Simulation summary

crystal	symmetry	measured	method	remark	result
Sr3Bi4I2	I4/mmm	-	r2SCAN, for the best-conducting or the mean polarisation	-	energy of the lowest plasmon for the best-conducting or the mean polarisation 2.99 eV
BiSBr	Pnma, orthorhombic	formation enthalpy = -168 kJ/mol (give or take 0.02, at 298 K, from decomposition pressures)	r2SCAN+rVV10	-	formation energy -0.6 eV per atom
orthorhombic CsSnBr3	Pnma	-	r2SCAN+rVV10	-	magnetic moment 0.0 μB per atom
Rb2SiO3	Cmcm	-	r2SCAN	without LO-TO splitting	highest zone-center phonon 1017 cm⁻¹
TbOsPO	P4/nmm, tetragonal	-	PBEsol, fully quasi-harmonic	-	mean linear thermal expansion at 300 K in the full quasi-harmonic approximation by PBEsol 7.3 10⁻⁶/K
CaThB2N2	Amm2, orthorhombic	-	PBEsol	-	phonon-limited resistivity at 300 K 31 μΩ cm
calcium aluminum phosphide CaAl2P2	R-3m, rhombohedral	-	r2SCAN+rVV10	-	density-of-states mass of the electrons 1.56 mₑ; electron mass in the lightest direction 0.26 mₑ; electron mass in the heaviest direction 2.62 mₑ; electrons' distance to the next band at their edge 0.43 eV; density-of-states mass of the holes 0.35 mₑ; hole mass in the lightest direction 0.12 mₑ
Li5Pd4Zn2Ga7	P-3m1	-	r2SCAN	-	formation energy -0.4 eV per atom
mercury niobium sulfide Hg4Nb3S6	P-62m, hexagonal	-	r2SCAN+rVV10	-	magnetic moment 0.0 μB per atom
LiRaCl3	P4/mbm	-	r2SCAN	-	volume 24 Å³ per atom
strontium copper germanide SrCu2Ge2	I4/mmm, tetragonal	-	r2SCAN, from the optical spectrum	-	plasma energy of the free electrons 5.83 eV
K2PdBr6	Fm-3m	-	r2SCAN+rVV10, averaged at 300 K	-	mean hole mass 1.31 mₑ
GaSi2N2	P-3m1, trigonal	-	PBEsol	-	magnetic moment 0.0 μB per atom
BaGa2Te4	Cccm	-	HSE06	-	theoretical least direct gap 1.41 eV
Li-Tc compound Li8Tc	R-3, rhombohedral	-	r2SCAN	-	volume 18 Å³ per atom
actinium carbide AcC2	I4/mmm, tetragonal	-	anisotropic Eliashberg theory in PBEsol	-	superconducting temperature by anisotropic Eliashberg theory 0.9 K
KI5O13	P1	-	r2SCAN+rVV10	-	volume 16 Å³ per atom
Pd-Be compound Pd7Be	R3, rhombohedral	-	PBEsol	-	magnetic moment 0.0 μB per atom
K-Na-Ni-Ga compound K4Na4Ni3Ga4	P-3m1, trigonal	-	r2SCAN+rVV10, for the best-conducting or the mean polarisation	-	energy of the lowest plasmon for the best-conducting or the mean polarisation 5.10 eV
potassium copper zirconium selenide KCuZrSe3	Cmcm, orthorhombic	-	HSE06	-	volume 25 Å³ per atom
α-SrUO4	-	formation enthalpy = -469.6 kcal/mol (α, 298 K, solution calorimetry)	r2SCAN+rVV10	-	formation energy -3.5 eV per atom
Li-Ru-Rh compound LiRu2Rh2	R-3m, rhombohedral	-	PBEsol	-	phonon-limited resistivity at 300 K along the best direction 5.98 μΩ cm; ratio of the highest to the lowest resistivity by direction 3.58; phonon-limited resistivity at 77 K by Ziman's formula 0.89 μΩ cm; rise of the phonon-limited resistivity with temperature at 300 K 0.38 % per K; Drude lifetime of the electrons at 300 K 13.7 fs; plasma energy in PBEsol 6.75 eV
Na2LiVS4	I-42m	-	r2SCAN	-	formation energy -1.2 eV per atom
TlC2O2	C2/m, monoclinic	-	r2SCAN	-	electronic permittivity by r2SCAN 3.21
Sr3WO4F4	I-42m, tetragonal	-	HSE06	-	theoretical band gap 6.9 eV
L12 Ti3Hg	-	-	r2SCAN+rVV10	-	formation energy -0.1 eV per atom
La6Ge2I7	C2/m, monoclinic	-	r2SCAN+rVV10, from the Fermi surface	-	mean plasma frequency 1.76 eV
cesium lithium hafnium selenide CsLiHfSe3	Cmcm, orthorhombic	-	r2SCAN+rVV10	-	volume 27 Å³ per atom
rocksalt LaTe	-	resistivity = 50 μΩ cm (NaCl type)	PBEsol	-	phonon-limited resistivity at 300 K 23 μΩ cm
CaPrCo2O6	R32	-	derived from VASP (r2SCAN) and from harmonic phonons (PBEsol)	-	harmonic heat capacity per volume at 298 K by PBEsol 3.14 MJ/(m³·K)
yttrium osmium germanide YOsGe3	I4mm, tetragonal	-	r2SCAN with spin-orbit coupling	-	mean spin splitting at the Fermi level in r2SCAN 156 meV
α-PbO2-type GeO2	Pbcn, orthorhombic	-	r2SCAN	-	electron effective mass 0.25 electron masses